{"compound": "BPO4", "space_group": "I-4", "system": "at 15 GPa", "method": "r²SCAN+D3(BJ)", "remark": "doubtful: it includes the strain energy of another functional's geometry", "enthalpy difference with respect to the P3121 structure [meV/atom]": 30.99}
{"compound": "CrTaSe₄", "system": "free-standing 2D crystal, uniaxially strained by +1.6% along a shortest lattice vector", "method": "DFT (PBEsol)", "density of states within about 0.2 eV of the Fermi energy [states/eV per atom]": 0.400, "spin polarization P close to the Fermi level [%]": 13.52, "maximum local spin moment [μ_B]": 2.527, "energy difference ΔE with respect to the unstrained lattice [meV/atom]": 1.685, "2D uniaxial stress σ (positive in tension) [N/m]": 1.037}
{"compound": "AuI", "space_group": "P4₂/ncm", "method": "PBE+D3", "electron effective mass [m_e]": 0.53}
{"compound": "Ba₂ScNbO₆", "space_group": "P4/mmm", "method": "DFT (PBEsol)", "formation enthalpy [eV atom⁻¹]": -3.18}
{"compound": "ZnGeTe₂", "space_group": "P4/mmm", "system": "constrained to the ZnCdTe₂ lattice", "method": "r2SCAN meta-GGA", "density of states within about 0.2 eV of the Fermi energy [states/eV per atom]": 0.217, "mean Fermi speed [10⁵ m/s]": 5.865}
{"compound": "ordered W₀.₇₅Mo₀.₂₅S₂", "space_group": "Imm2", "system": "under uniaxial strain of -1% in the [100] direction", "method": "vdW-DF-cx", "theoretical direct band gap [eV]": 1.545, "measured": "W0.75Mo0.25S2 (alloy, P63/mmc): optical gap 1.9 eV (1 layer, reflectance contrast at room temperature)"}
{"compound": "TaCrMoC₃", "space_group": "P3m1", "method": "r2SCAN meta-GGA", "magnetic moment per atom [μB/atom]": 0.34}
{"compound": "AuSn₄", "space_group": "Ccce", "method": "PET-MAD-S 1.6 (machine-learned potential)", "volume per atom [Å^3/atom]": 25.6, "measured": "AuSn4 (Aea2): volume 24.84 Å³/atom (diffraction)"}